First-principles data

* Ca₃MgS₄ [Cmmm, #65]: DFT-LDA (remark: doubtful: it includes the strain energy of another functional's geometry) formation energy -2.29 eV atom⁻¹
* TiTaCo₄Ir₂ [Pmm2, #25]: GGA-PBEsol formation energy -0.41 eV atom⁻¹
* K₄OBr₂ [I4/mmm, #139], +2% [110] uniaxial strain: HSE06@PBE computed E_gap 2.48 eV
* TiPtO₄ [Imm2, #44]: SevenNet-l3i5 (machine-learned potential) polycrystalline transverse sound velocity 3.091 km s⁻¹, Debye temperature (elastic) 463.1 K
* MoW3S7Se [P3m1]: r²SCAN+D3(BJ) computed Eg (direct) 1.051 eV
* Sb₃AsS₃ [R3̄m, #166]: DFT-LDA electronic density of states near the Fermi level (within about 0.4 eV) 0.105 states/eV per atom
* ordered Mg₀.₅Zn₀.₅O [C2/m, #12], (001)-plane biaxial strain: -3%: GGA-PBEsol V/N 9.2 Å³ per atom
* Al₂SeSCl₂ [Pm, #6], -1.2% [010] uniaxial strain: r²SCAN+D3(BJ) electron effective mass m* 0.47 m₀
* Ti2WB2 [P4/mbm]: WC electronic density of states near the Fermi level (within about 0.2 eV) 0.432 states/eV per atom
* Nb₃AsS₆ [P2₁/m, #11]: rev-vdW-DF2 electronic density of states near the Fermi level (within about 0.4 eV) 0.475 states/eV per atom
* β-vanadium pentoxide: PET-OMAD-S+D3(BJ) (machine-learned potential) V/N 10.9 Å³ per atom; vs experiment: V2O5 (Pmmn): volume = 12.91 Å³/atom (diffraction)
* C₄H₆S [C2/c, #15]: HSE06+D3(BJ) computed E_gap 3.10 eV
* ZnGaF₅ [Immm, #71], +1.5% [100] uniaxial strain: GGA-PBEsol electron effective mass m* 0.42 m₀
* La₃Ag₂NiGa₂Sn [Amm2, #38]: MACE-MPA-0 (machine-learned potential) V/N 23.5 Å³ per atom
* Sn₃PbO₈ [Pm, #6], (001)-plane biaxial strain: -2%: r²SCAN median optical excitation energy 8.020 eV, strain energy 4.927 meV atom⁻¹, mean in-plane normal stress in the tension-positive convention -3.056 GPa
* Rb₂HfClBr₅ [I4mm, #107]: TASK (remark: doubtful) hole effective mass (harmonic mean over directions) 1.507 m₀
* ordered Pd₂Ge₀.₅Si₀.₅ [P4/mmm, #123]: DFT-LDA (remark: doubtful: it includes the strain energy of another functional's geometry) formation energy -0.56 eV atom⁻¹
* HfN [P63/mmc], started as P63/mmc: GGA-PBEsol elastic tensor component C33 581.4 GPa, elastic tensor component C44 135.5 GPa, ν_VRH 0.246, vL (polycrystal) 6.064 km s⁻¹, polycrystalline transverse sound velocity 3.518 km s⁻¹, Debye temperature (elastic) 516.6 K; vs experiment: HfN (NaCl type, Fm-3m): Debye temperature = 291 K (298 K, diffraction, X-ray Debye-Waller factors); HfN (cubic, Fm-3m): Poisson's ratio = 0.25
* Al2In2NPAs2 [C2]: r²SCAN computed E_gap 0.00 eV
* FePt2Ni [P4/mmm], +0.75% biaxial strain in the (001) plane: LDA (VWN) magnetic moment per atom 1.15 μB/atom
* DyAgCu₄ [F4̄3m, #216]: GGA-PBEsol V/N 14.5 Å³ per atom
* delafossite ScCuO2 [R-3m]: SevenNet-0 (machine-learned potential) G_VRH 42.85 GPa, Young's modulus (Voigt–Reuss–Hill average) 115.9 GPa, elastic tensor component C11 181.1 GPa, elastic tensor component C12 72.57 GPa, elastic tensor component C13 96.88 GPa, elastic tensor component C33 342.5 GPa
* C4H10 [P21/c], at 3 GPa: HSE06+D3 computed E_gap 9.01 eV
* Na2FeC5N6H4O3 [Pnnm]: MS1 V/N 13.8 Å³ per atom; vs experiment: volume = 13.72 Å³/atom (293 K, diffraction)